Computed values

Ni2CuSi2 [C2/m]
functional: r²SCAN
atomic volume: 11.8 A^3/atom

monoclinic GeO₂Si₂ [#5]
functional: r²SCAN
atomic volume: 17.2 A^3/atom

ScAl2N3 [Cmc21]
functional: r²SCAN
atomic volume: 11.5 A^3/atom

MnRuO3(SO4) [Cmc21]
functional: r2SCAN+U+rVV10
atomic volume: 18.1 A^3/atom

orthorhombic OSi₂Ti₅ [#62]
functional: r²SCAN
atomic volume: 14.0 A^3/atom

tetragonal intermetallic Mn₄Pd₃Pt [#139]
functional: r²SCAN
atomic volume: 14.7 A^3/atom

tetragonal Cd₄BeO₅ (cadmium beryllium oxide) [#141]
functional: r²SCAN
atomic volume: 12.3 A^3/atom

monoclinic Sr₃YFeN₄ (strontium yttrium iron nitride) [#4]
functional: r²SCAN
atomic volume: 18.1 A^3/atom

orthorhombic molybdenum disilicide [#70]
functional: r²SCAN
atomic volume: 13.3 A^3/atom
experiment: MoSi2 (I4/mmm): volume = 13.42 Å³/atom (diffraction)

triclinic As₂C₂Ca [#2]
functional: r²SCAN
atomic volume: 17.9 A^3/atom

triclinic MgNiPtS₄Zn [#1]
functional: r2SCAN+rVV10
atomic volume: 17.2 A^3/atom

orthorhombic Gd₂RuO₅ (gadolinium ruthenium oxide) [#62]
functional: r²SCAN
atomic volume: 14.1 A^3/atom

monoclinic In₃Al₂N₅ (indium aluminum nitride) [#5]
functional: r²SCAN
atomic volume: 13.2 A^3/atom

monoclinic NiFeAl₂S₅ (nickel iron aluminum sulfide) [#8]
functional: r2SCAN+rVV10
atomic volume: 16.9 A^3/atom

LaHfSbO5 [Pca21]
functional: r2SCAN+rVV10
atomic volume: 14.7 A^3/atom

orthorhombic intermetallic Y₂NiBi₄ [#49]
functional: r2SCAN+rVV10
atomic volume: 26.4 A^3/atom

tetragonal V₃O₄ (vanadium oxide) [#109]
functional: HSE
atomic volume: 10.0 A^3/atom

monoclinic At₃O₄P [#11]
functional: r2SCAN+rVV10
atomic volume: 25.2 A^3/atom

triclinic CrO₇SiTe [#2]
functional: r2SCAN+rVV10
atomic volume: 11.1 A^3/atom

Ba4As2Te [Cc]
functional: r2SCAN+rVV10
atomic volume: 36.7 A^3/atom

monoclinic Gd₂GeO₅ [#14]
functional: r²SCAN
atomic volume: 13.7 A^3/atom

CoNb8N9 [P-6m2]
functional: r²SCAN
atomic volume: 11.3 A^3/atom

TaCO4 [Cmmm]
functional: r2SCAN+rVV10
atomic volume: 15.1 A^3/atom

tetragonal Be₆C₄Si [#115]
functional: r²SCAN
atomic volume: 7.4 A^3/atom

L12 Fe₃Ga
functional: r²SCAN
atomic volume: 12.1 A^3/atom
experiment: volume = 12.45 Å³/atom (diffraction)

tetragonal CuPtS₂ (copper platinum sulfide) [#84]
functional: r2SCAN+rVV10
atomic volume: 16.7 A^3/atom

Y3MoN5 [P21/m]
functional: r²SCAN
atomic volume: 14.9 A^3/atom

orthorhombic Sc₃In₂N₅ (scandium indium nitride) [#62]
functional: r²SCAN
atomic volume: 12.8 A^3/atom

orthorhombic BN₂Ti [#29]
functional: r²SCAN
atomic volume: 7.8 A^3/atom

PbPo [Fm-3m]
functional: r2SCAN+rVV10
atomic volume: 36.2 A^3/atom
experiment: volume = 35.77 Å³/atom (diffraction)

orthorhombic Sr₂CdAs₂ (strontium cadmium arsenide) [#36]
functional: r2SCAN+rVV10
atomic volume: 28.5 A^3/atom
experiment: volume = 28.52 Å³/atom (150 K, diffraction)

CuInBr4 [P-3]
functional: r2SCAN+rVV10
atomic volume: 27.7 A^3/atom